DFT results

## S₂Ti (space group P-3m1, No. 164)
r2SCAN+rVV10 results
calculated electronic band gap: 0.15 eV
observed: band gap = 0.2 eV (approximate, degenerate semiconductor)

## HfSSe (space group P-3m1, No. 164)
GW (G0W0@PBE) results
calculated electronic band gap: 0.83 eV

## CsPbCl2Br (space group P4/mmm), -1% uniaxial strain along [100]
DFT-LDA results
calculated electronic band gap: 1.41 eV
observed: unstrained CsPbCl2Br (alloy, Pnma): band gap = 2.88 eV

## Al₄GaInN₆ (space group P3m1, No. 156), biaxially strained by +2.4% in the (11-20) plane
HSE06@PBE results
calculated electronic band gap: 2.25 eV

## SnS2 (space group Fd-3m)
PBE+D3(BJ)+SOC results
calculated electronic band gap: 1.10 eV
observed: SnS2 (hexagonal, P-3m1): band gap = 2.22 eV (300 K)

## A-type Lu2O3 (space group P-3m1), -1.5% biaxial strain in the (0001) plane
HSE06@PBE results
calculated electronic band gap: 5.89 eV
observed: unstrained Lu2O3 (Ia-3): band gap = 5.5 eV

## Al₂CMgSi (space group P3m1, No. 156), pressure: 3 GPa
DFT (PBEsol) results
calculated electronic band gap: 0.00 eV

## LiNaNb₂O₆ (space group R3, No. 146), pressure: 8 GPa
revPBE results
calculated electronic band gap: 3.30 eV

## In₉La₂Mg (space group P-3m1, No. 164), biaxially strained by +1.5% in the (0001) plane
r2SCAN meta-GGA results
calculated electronic band gap: 0.00 eV

## Al₂NP (space group R-3m, No. 166), +0.75% uniaxial deformation along [1-100]
AM05 results
calculated electronic band gap: 0.00 eV

## Ga₈GeO₁₆Sn (space group P-1, No. 2), under biaxial strain of -3% in the (010) plane, other dimensions fixed
HSE06@PBE results
calculated electronic band gap: 4.55 eV

## Ge₃NiPt (space group P3m1, No. 156)
r2SCAN meta-GGA results
calculated electronic band gap: 0.00 eV